Simulation summary

[Boltzmann equation in the hybrid HSE06] Ga₂GeO₅ (C2/m), temperature: 300: orientationally averaged κph at room temperature from the BTE with HSE06 force constants = 13.77 W/m·K, smallest eigenvalue of the HSE06 κl tensor at room temperature = 6.15 W/m·K, lattice thermal conductivity anisotropy κ_max/κ_min at room temperature (HSE06) = 3.9, mean fractional phonon linewidth ⟨Γ/ω⟩ at room temperature from HSE06 = 1.4 %, relative coherence contribution to the lattice thermal conductivity at room temperature (BTE, HSE06) = 2.57 %
[r²SCAN] GeS₅Sc₂ (P-1): crystallographic density Dx = 3.08 g/cc, decomposition energy ΔEd (compound minus competing phases) = 63 meV per atom
[r²SCAN] Cu₃Lu₄Sn₄Zn (P3m1): net magnetic moment μ = 0.00 μ_B/atom
[G0W0@r2SCAN] ordered Hf₀.₅Zr₀.₅C (R-3m): inelastic lifetime τ of 2 eV electrons in the G0W0 approximation = 18.8 fs, single-shot GW inelastic MFP of excited electrons at 2 eV = 18.3 nm, single-shot GW inelastic MFP of excited electrons at 5 eV = 3.0 nm, inelastic lifetime τ of 2 eV holes in the G0W0 approximation = 14.0 fs, hole λ_inel (2 eV, G₀W₀) = 6.1 nm
[r²SCAN] (1 1 0) AlNZn₂Zr₃ surface (Fd-3m): specific surface energy = 1.91 J/m²
[r²SCAN] S₂SiZn₂ (Imm2): formation energy from the elements = -0.74 eV/atom
[r2SCAN+rVV10] Sn2TeSe (Pmc21), (010) surface: specific surface energy = 0.33 J/m²
[r²SCAN] (20-21) Co₆MgSi₆ surface (P6/mmm), spin polarization neglected: specific surface energy = 2.08 J/m²
[r²SCAN] (0 0 1) Ag₃Mn surface (Imma): work function = 4.14 eV
[G0W0@r2SCAN] ilmenite-type MnNiO₃, start: r²SCAN: r2SCAN+G0W0 band gap = 2.42 eV, smallest direct QP gap between same-spin bands from single-shot GW on r2SCAN = 2.48 eV, spin splitting of the conduction band edge (r2SCAN+G0W0) = 0.10 eV, quasiparticle spin splitting of the VB edge in r²SCAN-based G_0W_0 = 0.28 eV [experimental value: MnNiO3 (rhombohedral, R-3): band gap = 2.2 eV (nanostructure, UV-visible absorption)]
[phonons alone in r2SCAN, at 300 K] BBe₂C₆Ti₆ (R-3m): electron mean free path λ at room temperature (r2SCAN) = 15.6 nm
[r²SCAN] O₁₃Sn₃Ta₄ (R3): decomposition energy ΔEd (compound minus competing phases) = 2 meV per atom